Calculated properties

DFT (PBEsol) run on RbBrF2 (space group R-3m), -2.25% biaxial strain parallel to (0001), zero out-of-plane strain finished: strain energy per atom = 2.963 meV/atom, mean in-plane stress (negative in compression) = -0.832 GPa
DFT-LDA run on ordered Ge0.5Si2.5C (space group Amm2), at 4.5 GPa finished: V/N = 14.3 Å^3/atom
Tersoff (force field) run on 15R-SiC, +1.6% (11-20) biaxial strain finished: V/N = 10.4 Å^3/atom [experimental value: unstrained SiC (P3m1): volume = 10.35 Å³/atom (diffraction)]
PET-MAD-S 1.6 (machine-learned potential) run on Pd5In (space group R32) finished: G_Hill = 39.72 GPa, Hill-averaged Young's modulus = 109.6 GPa, elastic stiffness c11 = 213.7 GPa, elastic stiffness c12 = 130.6 GPa, elastic stiffness c13 = 110.2 GPa, elastic stiffness c33 = 233.9 GPa
SevenNet-l3i5 (machine-learned potential) run on SrY2O4 (space group Fd-3m) finished: bulk modulus = 107 GPa
r2SCAN meta-GGA run on ordered Mg0.5Cd0.5ZnZr (space group Imma) finished: mean interatomic distance between cadmium and its 12 nearest neighbouring atoms = 3.013 angstrom
MACE-MPA-0 (machine-learned potential) run on Y4ZrSc3P4 (space group C2/m) finished: G_Hill = 53.90 GPa, Hill-averaged Young's modulus = 133.2 GPa, highest Gamma-point phonon wavenumber of the calculated cell = 257.2 cm^-1, mixing enthalpy with respect to I4/mmm YScP and I4/mmm YZrP = 4.762 meV/atom, ν_VRH = 0.236, vL (polycrystal) = 5.750 km s⁻¹
DFT (PBEsol) run on Cu3Al5 (space group Pmm2) finished: V/N = 13.9 Å^3/atom
rVV10 run on LuH2I (space group R-3m) finished: calculated band gap = 1.54 eV
HSE06 hybrid DFT run on LaAlSe2 (space group P2_1) (remark: without LO-TO splitting) finished: highest phonon wavenumber at q = 0 (without LO–TO splitting) = 329 cm^-1
PET-OMat-S (machine-learned potential) run on RbYS2 (space group P6_3/mmc), +2.25% (10-10) biaxial strain finished: V/N = 28.5 Å^3/atom [experimental value: unstrained RbYS2 (R-3m): volume = 26.95 Å³/atom (302 K, diffraction)]
HSE03 run on Mg5Pd (space group P-62m) finished: calculated band gap = 0.00 eV
MACE-MPA-0 (machine-learned potential) run on fluorite-type AuIn2, +0.5% (110) biaxial strain finished: V/N = 25.1 Å^3/atom [experimental value: unstrained AuIn2 (Fm-3m): volume = 22.91 Å³/atom (diffraction)]
HSE06 hybrid DFT run on TiPtNiZn (space group I-4m2), -1.5% uniaxial strain along [100] finished: strain energy per atom = 0.679 meV/atom, applied uniaxial stress (σ > 0 for tension) = -1.087 GPa
PET-OMat-S (machine-learned potential) run on Sc2Se2Te (space group Immm) finished: formation energy from the elements = -1.52 eV/atom
DFT (PBEsol) run on ordered Sr0.5Ca1.5NBr (space group Pm) finished: bulk modulus = 57 GPa
MACE-MPA-0+D3(BJ) (machine-learned potential) run on CsFeF6 (space group R-3m) (remark: doubtful: it relaxed to a cell whose proportions differ from the given one's by over 8%; without LO-TO splitting) finished: highest phonon wavenumber at q = 0 (without LO–TO splitting) = 518 cm^-1
DFT (PBEsol) run on ordered In0.25Ga0.75N (space group I-42m) finished: lowest q = 0 optical phonon frequency ν_opt (minus sign if imaginary) = 158.2 cm^-1
optB88-vdW run on PbHgSe2 (space group P3m1) (remark: without LO-TO splitting) finished: highest phonon wavenumber at q = 0 (without LO–TO splitting) = 186 cm^-1
DFT (PBEsol) run on Cs4AuAgAs2 (space group C2/m) finished: formation energy from the elements = -0.43 eV/atom
PET-OMat-S+D3(BJ) (machine-learned potential) run on RbLiSe (space group P-6m2) finished: V/N = 27.1 Å^3/atom
DFT-LDA run on Ir2ZnGa (space group P4/mmm) finished: calculated band gap = 0.00 eV
DFT (PBEsol) run on CaLaAgSe3 (space group P2_1/m) (remark: doubtful) finished: mean high-frequency relative permittivity = 8.125, lattice thermal conductivity at 300 K, averaged over x, y and z = 1.544 W/(m K), mean phonon thermal conductivity κph at 300 K, excluding phonon-isotope scattering = 1.555 W/(m K), direction-averaged n(0) = 2.850
DFT (PBEsol) run on VFeP (space group P6_3/mmc) finished: D(E) averaged from about 0.2 eV below to about 0.2 eV above EF = 1.104 states/eV per atom